{"compound": "tetragonal CaCuF4", "space_group": "I4/mcm", "system": "at the lattice parameters of CaFeF4", "method": "GGA-PBEsol", "electron band mass [m0]": 2.67}
{"compound": "Ta2MoHg", "space_group": "Fm-3m", "system": "at 8 GPa", "method": "GGA-PBE", "remark": "doubtful", "total DOS at the Fermi energy [states/eV per atom]": 0.239, "Fermi-surface average of v_F [10⁵ m/s]": 2.399}
{"compound": "orthorhombic GaInPSb", "space_group": "Pmm2", "system": "at the lattice parameters of InGaAsSb", "method": "GGA-PBEsol", "nearest-neighbor distance averaged over all atoms [Å]": 2.570, "avg. NN distance at the P site (4 neighbors) [Å]": 2.558}
{"compound": "trigonal ordered In0.5Sc0.5N", "space_group": "P3m1", "system": "-1% strain applied along the [1-100] axis", "method": "PBE0", "calculated minimum direct band gap [eV]": 3.174}
{"compound": "tetragonal GaLaO4Sr", "space_group": "I4mm", "method": "HSE06@PBE", "calculated band gap [eV]": 5.23}
{"compound": "orthorhombic LuO4Ta", "space_group": "Cmmm", "method": "MACE-MPA-0 (machine-learned potential)", "remark": "without LO-TO splitting", "highest optical phonon frequency at Γ [1/cm]": 787}
{"compound": "cubic NbO2", "space_group": "Pa-3", "system": "at the lattice parameters of RuO2", "method": "DFT-LDA", "nearest-neighbor distance averaged over all atoms [Å]": 1.957, "avg. NN distance at the Nb site (6 neighbors) [Å]": 1.957}
{"compound": "matlockite-type SrFBr", "space_group": "P4/nmm", "method": "GGA-PBEsol", "atomic volume [Å3/atom]": 21.3}
{"compound": "Se2Zr", "system": "two-dimensional (2D) nanosheet, uniaxial strain of +6% in the sheet plane, transverse to the shortest primitive vector", "method": "GGA-PBEsol", "E_vac − E_CBM [eV]": 5.18}
{"compound": "tetragonal AsGa2N", "space_group": "P-4m2", "system": "+1.5% shear, axes [001] and [110]", "method": "PBE+D4", "E(ε) − E(0) [meV atom⁻¹]": 0.471, "shearing stress (τ) [GPa]": 0.850}
{"compound": "TiCoSi", "space_group": "Pnma", "system": "-3% uniaxial strain along [010]", "method": "PET-MAD-S 1.6 (machine-learned potential)", "atomic volume [Å3/atom]": 12.7}
{"compound": "hexagonal CrMo3N4", "space_group": "P-6m2", "system": "under biaxial strain of +0.8% in the (0001) plane", "method": "GGA-PBE", "atomic volume [Å3/atom]": 9.7}
{"compound": "hexagonal Al2CoCu", "space_group": "P-6m2", "method": "GGA-PBE", "lowest zone-center optical phonon frequency (negative if imaginary) [1/cm]": 110.1}
{"compound": "4H-CSi", "expt.": "electronic permittivity = 6.56 (4H, in the basal plane)", "method": "DFT-LDA", "mean electronic dielectric constant ε_∞": 7.141}
{"compound": "trigonal AlCuNi", "space_group": "P3m1", "method": "GGA-PBEsol", "density of states N(E) averaged over approximately E_F ± 0.2 eV [states/eV per atom]": 0.536, "direction-averaged Drude plasma frequency [eV]": 5.911, "Drude ħω_p (ab-plane component) [eV]": 5.368, "free-carrier plasma energy in the c direction [eV]": 6.868, "product of resistivity and electron mean free path, averaged over directions [10⁻¹⁶ Ω m²]": 8.691, "ρλ figure of merit for basal-plane transport [10⁻¹⁶ Ω m²]": 9.018}
{"compound": "CuAu-type BiNa", "system": "pressurized to 0.5 GPa", "method": "CHGNet 0.3.0 (machine-learned potential)", "atomic volume [Å3/atom]": 29.3}
{"compound": "trigonal In4SSeTe2", "space_group": "P3m1", "system": "under biaxial strain of +4.5% in the (0001) plane", "method": "HSE06@PBE", "calculated band gap [eV]": 0.00}
{"compound": "tetragonal CoNi2Sn6", "space_group": "I4/mmm", "system": "-2.4% (001) biaxial strain, out-of-plane dimension fixed", "method": "DFT-LDA", "density of states N(E) averaged over approximately E_F ± 0.2 eV [states/eV per atom]": 0.357, "E(ε) − E(0) [meV atom⁻¹]": 18.15, "average in-plane normal stress (+ tensile, − compressive) [GPa]": -6.832}
{"compound": "wurtzite CdTe", "space_group": "P6_3mc", "expt.": "CdTe (F-43m): shear modulus = 14 GPa (polycrystal, 298 K); CdTe (zincblende, F-43m): Young's modulus = 37 GPa", "method": "BLYP", "isotropic shear modulus μ (Hill approximation) [GPa]": 12.38, "isotropic Young's modulus in the Voigt–Reuss–Hill (VRH) scheme [GPa]": 32.88, "elastic modulus C11 [GPa]": 48.31, "elastic modulus C12 [GPa]": 25.45, "elastic modulus C13 [GPa]": 19.93}
{"compound": "orthorhombic CoIrNiTa", "space_group": "Pmmm", "method": "SevenNet-l3i5 (machine-learned potential)", "formation energy per atom [eV per atom]": -0.40}
{"compound": "Ga3AlN4", "space_group": "R-3m", "method": "MACE-MPA-0 (machine-learned potential)", "atomic volume [Å3/atom]": 9.4}
{"compound": "alpha-SnO", "space_group": "P4/nmm", "system": "-0.8% biaxial strain in the (001) plane", "method": "revPBE+D3(BJ)", "remark": "without LO-TO splitting", "highest optical phonon frequency at Γ [1/cm]": 534}
{"compound": "half-Heusler CoSbTi", "system": "-1.2% strain applied along the [110] axis", "method": "r²SCAN", "calculated minimum direct band gap [eV]": 1.897}
{"compound": "orthorhombic MoO9W2", "space_group": "Cmmm", "system": "-1% strain applied along the [010] axis", "method": "GGA-PBE", "E(ε) − E(0) [meV atom⁻¹]": 1.635, "tension-positive uniaxial stress [GPa]": -3.423}
{"compound": "trigonal BaNaO4V", "space_group": "P3m1", "method": "PBE+U", "formation energy per atom [eV per atom]": -2.74}
{"compound": "IrCuAl4", "space_group": "P4/mmm", "method": "PET-OMAD-S (machine-learned potential)", "formation energy per atom [eV per atom]": -0.35}
{"compound": "beta-MgPd3", "space_group": "Pm-3m", "method": "GGA-PBEsol", "remark": "doubtful", "Fermi-surface average of v_F [10⁵ m/s]": 3.575}
{"compound": "trigonal ordered ZnSe0.5Te0.5", "space_group": "P3m1", "method": "GGA-PBE", "calculated density [g/cm3]": 5.265, "nearest-neighbor distance averaged over all atoms [Å]": 2.538, "lattice constant a [Å]": 4.214, "c [Å]": 6.919, "avg. NN distance at the Zn site (4 neighbors) [Å]": 2.587}
{"compound": "beta-Li3O4P", "system": "+0.8% strain applied along the [001] axis", "expt.": "unstrained Li3O4P (Pnma): optical gap = 8.16 eV (single crystal, 293 K, optical absorption edge at K = 100 cm-1)", "method": "GGA-PBEsol", "calculated minimum direct band gap [eV]": 5.862}
{"compound": "monoclinic CSi3", "space_group": "P2_1/m", "method": "r²SCAN", "avg. NN distance at the C site (4 neighbors) [Å]": 1.929}
{"compound": "monoclinic Al3CoIr2", "space_group": "C2/m", "method": "GGA-PBEsol", "remark": "doubtful", "density of states N(E) averaged over approximately E_F ± 0.4 eV [states/eV per atom]": 0.335, "spin polarisation near the Fermi level [%]": 8.12}
{"compound": "tetragonal Au2O4Zn", "space_group": "I4_1/amd", "method": "GGA-PBEsol", "lowest zone-center optical phonon frequency (negative if imaginary) [1/cm]": 53.47}